Computed values

WMoP2Br2 in P-6m2
functional: rev-vdW-DF2
volume: 18.6 Å³ per atom

wurtzite InP in P63mc
functional: DFT (PBEsol)
volume: 25.8 Å³ per atom
lab value: InP (F-43m): volume = 25.27 Å³/atom (diffraction)

Pb2HfNbO6 in P4/mmm, +1% uniaxial strain along [001]
functional: MACE-MPA-0 (machine-learned potential)
volume: 14.2 Å³ per atom

Ga₂AlN₃ in R3
functional: DFT (r2SCAN)
volume: 11.0 Å³ per atom

gamma''-NbNi₃
functional: PW91
volume: 12.4 Å³ per atom
lab value: volume = 12.14 Å³/atom (diffraction)

Cs2YAgF6 in Fm-3m, +1.5% biaxial strain in the (110) plane
functional: DFT (PBE)
volume: 21.0 Å³ per atom

TaNbMoP₃ in Amm2, -1% axial strain in the [100] direction
functional: DFT (r2SCAN)
volume: 15.3 Å³ per atom

Ga₄C in P-43m
functional: DFT (LDA)
volume: 15.5 Å³ per atom

ditantalum pentoxide (Ta₂O₅) in Pmmn
functional: DFT (PBEsol)
volume: 13.8 Å³ per atom
lab value: Ta2O5 (Pmmm): volume = 12.73 Å³/atom (diffraction)

chalcopyrite LiInSe2 in I-42d
functional: DFT (PBEsol)
volume: 25.8 Å³ per atom

ordered Hf₀.₅Ti₀.₅N in P4/mmm, +1.5% equibiaxial strain in (001)
functional: PET-OMat-S (machine-learned potential)
volume: 11.0 Å³ per atom

PbBi6Te10 in R-3m, -0.75% biaxial strain in the (0001) plane
functional: GFN1-xTB (tight binding)
volume: 30.3 Å³ per atom
lab value: unstrained PbBi6Te10 (R-3m): volume = 33.75 Å³/atom (diffraction)

PbSi₅C₃Ge₃ in P3m1
functional: PET-OMat-S (machine-learned potential)
volume: 16.1 Å³ per atom

LiAlCl4 in P-4m2
functional: PET-OMat-S+D3(BJ) (machine-learned potential)
volume: 19.5 Å³ per atom
lab value: LiAlCl4 (P21/c): volume = 24.63 Å³/atom (diffraction)

PbCaSn₂O₆ in P4/mmm
functional: DFT (PBEsol)
volume: 13.3 Å³ per atom

Ir3Co7 in P3m1, at 10 GPa
functional: PET-OMat-S (machine-learned potential)
volume: 11.7 Å³ per atom